First-principles data

| formula | space group | system | functional | result | measured |
|---|---|---|---|---|---|
| NiMn2PtO6 | Cmmm | - | r2SCAN+U | enthalpy of formation -1.44 eV per atom | - |
| Ca2SiSe4 | Pnma | - | HSEsol | net magnetization 0.00 μ_B/atom | - |
| Rb3AuO2 | P4_2/mnm | - | r2SCAN+rVV10 | theoretical energy gap 2.40 eV | - |
| Rb2AgBiCl6 | I4/m | - | r2SCAN+rVV10 | net magnetization 0.00 μ_B/atom | - |
| BeSO4 | C222_1 | - | GGA-PBE | enthalpy of formation -1.80 eV per atom | BeSO4 (α, I-4): formation enthalpy = -288.05 kcal/mol, or -2.0818 eV/atom (298 K) |
| U2As3Se | P4mm | - | r²SCAN | first-step iron uptake by weight of starting material 2.1 % | - |
| Rb2BaCl4 | I4/mmm | - | r2SCAN+rVV10 | theoretical minimum direct band gap 5.00 eV | - |
| Pt2C2O2Cl3 | Cm | compare: mixture | GGA-PBEsol | volume calculated with the PBEsol functional 23.55 Å³ per atom; E_f (PBEsol) -0.556 eV per atom | - |
| FeSbS | P21/c | - | GGA-PBE | bulk modulus B_0 107 GPa | - |
| LaOI | P4/nmm | - | r²SCAN | V/N 27.6 Å³ per atom | volume = 26.12 Å³/atom (diffraction) |
| Sm2FeSbO7 | Imma | - | r2SCAN+U | V/N 12.7 Å³ per atom | - |
| RbEuO2 | R-3m | - | r²SCAN | enthalpy of formation -2.51 eV per atom | - |